DFT results

With GGA-PBE, we obtain for HgZn7SeTe7 (Pm) (+2% uniaxial strain along [001]) a V/N of 30.0 Å³/atom.
Calculations on AuInF4 (Cmmm) with r2SCAN+D3(BJ) yield a conduction-band effective mass of 0.55 m_0.
Calculations on In3Ga3Al2As8 (P3m1) (+1.2% biaxial strain parallel to (0001)) with GFN1-xTB (tight binding) yield a V/N of 24.5 Å³/atom.
Calculations on Ga7AlN8 (P3m1) (-2% biaxial strain parallel to (0001)) with GGA-PBEsol yield a V/N of 10.9 Å³/atom.
Calculations on Pb3MgSe4 (R-3m) with GFN1-xTB (tight binding) yield an arithmetic mean of the Voigt and Reuss shear moduli of 31.16 GPa, a VRH Young's modulus of 82.85 GPa, a c11 of 114.0 GPa, a c12 of 57.59 GPa, a c13 of 68.47 GPa and a c33 of 112.6 GPa.
Calculations on Sn2S3Se (P3m1) ((0001) in-plane biaxial strain of +1%, no out-of-plane cell relaxation) with optB88-vdW yield a calculated energy band gap of 0.62 eV.
Calculations on beta-Ti with SevenNet-l3i5 (machine-learned potential) (remark: doubtful: the cell is unstable against strain in DFT) yield a polycrystalline longitudinal elastic wave velocity vl of 4.929 km/s, a vt (polycrystal) of 1.311 km/s and an elastic Debye temperature θD of 172.6 K. Experiment gives Ti (P63/mmc) a longitudinal speed of sound of 5.99 km/s (298 K), a transverse speed of sound of 3.165 km/s (polycrystal, 298 K, ultrasonic) and a Debye temperature of 425 K (calorimetric, low-temperature specific heat).
With r²SCAN, we obtain for Cs2TiCl6 (Fm-3m) (at 2 GPa) a lattice constant a of 9.947 Å, a ρ of 3.552 g/cm^3, a mean NN distance of 2.607 Å, a minimum first-shell distance around Cs of 3.520 Å, a maximum distance from Cs to its first-shell neighbors of 3.520 Å and a ΔV/V of -10.31 %. When Cs2TiCl6 (Fm-3m) at ambient pressure is measured, a = 10.24 Å and the density is 3.28 g/cm³ (298 K).
Calculations on Pb2Si3C4Ge (R3m) (keeping the Sn2Si3C4Ge lattice) with rev-vdW-DF2 yield a mean NN distance of 2.032 Å and an average distance from the Pb site to its first coordination shell of 2.234 Å.
With mBJ, we obtain for α-NaH2N (Fddd) (+3% uniaxial deformation along [001]) a calculated smallest direct gap of 5.162 eV.
With GGA-PBEsol, we obtain for GaAlPSb (Pmm2) a heat of formation of -0.24 eV per atom.
With PET-OMat-S (machine-learned potential), we obtain for inverse Heusler Mn2RuSi (F-43m) a V/N of 12.0 Å³/atom.